InGa3Al3As7 (R3m) was studied in DFT (r2SCAN), where its volume per atom equals 24 Å^3/atom.
Ag7Cu (No. 69) was studied in DFT (r2SCAN), where its near-Fermi-level density of states (DOS, window half-width ≈ 0.2 eV) equals 0.262 states/eV per atom, its modulus of rigidity (Hill average) equals 28.74 GPa, its modulus of elasticity (Hill average) equals 79.19 GPa, its Poisson's ratio (Voigt–Reuss–Hill average) equals 0.378, its aggregate compressional wave velocity V_P equals 3.782 km s⁻¹ and its isotropic aggregate V_S equals 1.676 km s⁻¹.
SrPt4Sn (No. 216) was studied in hybrid DFT (HSE06) (remark: doubtful: it includes the strain energy of another functional's geometry), where its heat of formation equals -0.6 eV per atom.
Within EAM (force field), FePt3Pd12 (No. 123) (P = 2.5 GPa) is found to have a volume per atom of 14 Å^3/atom.
As measured, unstrained CrSi2 (P6422) has a volume of 12.02 Å³/atom (diffraction). C40 CrSi2 (P6222) (-0.75% biaxial strain in the (0001) plane) was studied in WC, where its volume per atom equals 12 Å^3/atom.
As measured, C10H8 (P21/c) at ambient pressure has a band gap of 5.0 eV (lower end of the quoted range of measured gaps). naphthalene (C10H8) (P = 1.5 GPa) was studied in DD-RSH-CAM, where its computed E_g equals 5.0 eV.
Within SCAN, SnSi2O6 (No. 21) is found to have a m_e* of 0.61 m₀.
In5BP2As4 (P4mm) was studied in hybrid DFT (HSE06) (remark: doubtful: it includes the strain energy of another functional's geometry), where its heat of formation equals 0.2 eV per atom.
InGaS2 (P3m1) (on the lattice of InGaSe2) was studied in HSEsol, where its computed minimum direct band gap equals 1.366 eV and its harmonic mean of the directional hole effective masses equals 0.723 m₀.
BaMgAu (No. 189) (+3% strain along the [11-20] axis, no transverse cell relaxation) was studied in SevenNet-0 (machine-learned potential) (remark: doubtful: it relaxed to a cell whose proportions differ from the given one's by over 8%), where its energy difference ΔE with respect to the unstrained lattice equals 2.236 meV atom⁻¹ and its uniaxial stress (tension positive) equals 0.603 GPa.
lanthanum oxyorthosilicate (No. 15) was studied in DFT-PBEsol, where its static relative permittivity equals 13.
Within rVV10, C20H8N2S4 (P21) (at 6 GPa) is found to have a minimum optical phonon frequency ω_min at the Γ point (imaginary modes negative) of 25.59 1/cm.
Within rev-vdW-DF2, TiSTe (No. 39) is found to have a near-Fermi-level density of states (DOS, window half-width ≈ 0.2 eV) of 0.516 states/eV per atom.
Within DFT-PBEsol, VCu8 (No. 139) (using the VRh8 cell parameters) is found to have a near-Fermi-level density of states (DOS, window half-width ≈ 0.2 eV) of 0.793 states/eV per atom, a spin polarization around the Fermi energy of 38.41 % and a highest spin moment of any atom of 2.119 μ_B.
Within MGGAC, Hg2ZnSe3 (No. 164) is found to have a near-Fermi-level density of states (DOS, window half-width ≈ 0.2 eV) of 0.357 states/eV per atom.
ZrScC4 (No. 191) was studied in DFT-PBEsol, where its bulk modulus K equals 266 GPa.
Within DFT (r2SCAN), CaTiP2O8 (C2/m) (+1.2% biaxial strain in the (100) plane) is found to have a unit-cell parameter a of 7.923 Å, a b lattice parameter of 5.293 Å, a lattice parameter c of 7.090 Å, a calculated density of 3.105 g cm⁻³, an average nearest-neighbor distance ⟨d_NN⟩ of 1.628 Å and a smallest first-neighbour distance of phosphorus of 1.499 Å.
Within DFT-PBEsol, LaPdZn (No. 62) (-1% [001] uniaxial strain) is found to have a volume per atom of 21 Å^3/atom.
Within hybrid DFT (HSE06), Pb4SnSe2Te3 (Imm2) is found to have a computed E_g of 0.7 eV.
AuAg4In (No. 65) was studied in r2SCAN+rVV10, where its near-Fermi-level density of states (DOS, window half-width ≈ 0.2 eV) equals 0.269 states/eV per atom.
Nb2Ti3V4 (P-3m1) was studied in SevenNet-l3i5 (machine-learned potential) (remark: doubtful: it relaxed to a cell whose proportions differ from the given one's by over 8%), where its C44 equals 31.00 GPa, its Poisson's ratio (Voigt–Reuss–Hill average) equals 0.417, its aggregate compressional wave velocity V_P equals 5.305 km s⁻¹, its isotropic aggregate V_S equals 2.003 km s⁻¹ and its elastic Debye temperature θ_D equals 270.8 K.
Within PBEsol+SOC, AlB2-type plutonium diboride (+2% [0001] uniaxial strain) (remark: not the ground state) is found to have a total magnetic moment per atom of 1.0 μB/atom.
Within DFT-PBEsol, La4Zn4InSn3 (No. 6) is found to have a near-Fermi-level density of states (DOS, window half-width ≈ 0.4 eV) of 0.627 states/eV per atom.
scheelite lutetium niobate was studied in DFT (r2SCAN), where its heat of formation equals -3.4 eV per atom.
Within MS-PBEl, CdI2-type vanadium ditelluride (without spin polarization) is found to have a near-Fermi-level density of states (DOS, window half-width ≈ 0.4 eV) of 0.742 states/eV per atom.
When CaCd2P2 (P-3m1) is measured, the volume is 22.28 Å³/atom (diffraction). Within PET-MAD-S 1.6 (machine-learned potential), CaCd2P2 (No. 164) is found to have a volume per atom of 22 Å^3/atom.
InAsS (No. 12) was studied in TASK, where its harmonic mean of the directional hole effective masses equals 1.168 m₀.
Pt5S8Se2 (P-3m1) (at 1.5 GPa) was studied in HSE06+D3, where its volume per atom equals 18 Å^3/atom.
YPdMn (Pmma) was studied in PBEsol+SOC (remark: not the ground state; doubtful), where its near-Fermi-level density of states (DOS, window half-width ≈ 0.2 eV) equals 0.790 states/eV per atom.
Within DFT-PBEsol, LiCa2AlSe4 (No. 82) (remark: without LO-TO splitting) is found to have a highest Γ-point phonon frequency of 344 1/cm.
Within DFT (LDA), TiNi6Al (No. 25) (remark: doubtful: it includes the strain energy of another functional's geometry) is found to have a heat of formation of -0.4 eV per atom.
Within LDA+U, Cs2FeBrF6 (I4/mmm) (spins ferromagnetic) is found to have a total magnetic moment per atom of 0.5 μB/atom.